DFT results

* Ir₂Si (Fm-3m): r2SCAN formation energy -0.54 eV/atom
* full-Heusler Ru₂CrGe: PBE formation energy -0.21 eV/atom
* Li2MoO4 (R-3): r2SCAN formation energy -2.32 eV/atom [observed: formation enthalpy = -1520 kJ/mol (298.15 K, National Bureau of Standards evaluation of thermochemical measurements)]
* RbKO (F-43m): r²SCAN+rVV10 formation energy -1.16 eV/atom